AM05 run on KCoF3 (P4/mmm) finished: net magnetic moment μ = 0.00 Bohr magnetons per atom
DFT-LDA run on FePtNi6 (P4/mmm), -4.5% (001) biaxial strain finished: net magnetic moment μ = 0.77 Bohr magnetons per atom
DFT-LDA run on InCrO3 (Pna21) finished: net magnetic moment μ = 0.60 Bohr magnetons per atom
DFT (PBEsol) run on Fe2CoPt (Cmcm), under +3% shear between [010] and [100] finished: net magnetic moment μ = 1.85 Bohr magnetons per atom
AM05+U run on TiV2NbO8 (Pmmm), under 5 GPa finished: net magnetic moment μ = 0.23 Bohr magnetons per atom
PBE+U run on RbK2Fe2F7 (I4/mmm) finished: net magnetic moment μ = 0.00 Bohr magnetons per atom
hybrid DFT (HSE06) run on Li3CuF6 (R-3) finished: net magnetic moment μ = 0.20 Bohr magnetons per atom
DFT (PBEsol) run on MnFe3 (R-3m) finished: net magnetic moment μ = 1.77 Bohr magnetons per atom
vdW-DF2 run on tetragonal La2CoO4 (I4/mmm) finished: net magnetic moment μ = 0.23 Bohr magnetons per atom
DFT (PBE) run on Mn3PdSb12 (P-1) finished: net magnetic moment μ = 0.12 Bohr magnetons per atom
DFT (PBEsol) run on HfNbTi2O8 (P422), -0.8% biaxial strain in the (100) plane finished: net magnetic moment μ = 0.08 Bohr magnetons per atom
vdW-DF run on FeCo2Ni3 (P4mm) finished: net magnetic moment μ = 1.27 Bohr magnetons per atom
DFT (PBEsol) run on Cr5Te8 (C2/m) finished: net magnetic moment μ = 0.64 Bohr magnetons per atom [measured: CrTe1.6 (alloy, C2/m): saturation moment per atom 0.9231 μB (saturation magnetization)]
DFT-LDA run on CrTiVN3 (P-3m1), same cell size and shape as CrTiNbN3 finished: net magnetic moment μ = 0.33 Bohr magnetons per atom
rVV10 run on PdNi (R-3m) finished: net magnetic moment μ = 0.53 Bohr magnetons per atom
rev-vdW-DF2 run on Sn2FeNbO6 (Pmm2) finished: net magnetic moment μ = 0.50 Bohr magnetons per atom
DFT (PBEsol) run on MnFe4 (Fmmm) finished: net magnetic moment μ = 1.85 Bohr magnetons per atom
DFT (PBEsol) run on Li2FeO3 (Cmc2_1), +2% (100) biaxial strain finished: net magnetic moment μ = 0.00 Bohr magnetons per atom
DFT (r2SCAN) run on AgCuCoSn (F-43m), under 10 GPa (remark: doubtful) finished: net magnetic moment μ = 0.37 Bohr magnetons per atom
hybrid DFT (HSE06) run on NiPSe3 (R-3) (remark: not the ground state) finished: net magnetic moment μ = 0.40 Bohr magnetons per atom
DFT (PBE) run on CrPTe4, freestanding sheet finished: net magnetic moment μ = 0.46 Bohr magnetons per atom
DFT (PBEsol) run on MnTe, sheet finished: net magnetic moment μ = 0.73 Bohr magnetons per atom
DFT (PBE) run on Na2InCrO4 (C2/m), +0.75% (001) biaxial strain finished: net magnetic moment μ = 0.38 Bohr magnetons per atom
DFT-LDA run on Fe5Co2PtNi2 (P4mm) finished: net magnetic moment μ = 1.88 Bohr magnetons per atom